Computed values

TaMoCo6 (P4/mmm) by LDA -> density of electronic states g(E) within roughly 0.2 eV on either side of the Fermi level 1.046 states/eV per atom, max. atomic spin moment ms 0.001 Bohr magnetons
Fe2Co3Pt3 (P4mm), in the unit cell of Fe2Co3Ni3 by LAK -> magnetic moment per atom 1.56 μB/atom
ordered W0.75Mo0.25Fe2 (P3m1), (10-10) in-plane biaxial strain of +1% by EAM (force field) -> mean atomic volume 13.0 Å³/atom
PtHg2 (P4/mmm), +3% uniaxial strain along [110] by vdW-DF2 -> mean atomic volume 25.5 Å³/atom; vs lab value: unstrained PtHg2 (P4/mmm): volume = 21.33 Å³/atom (diffraction)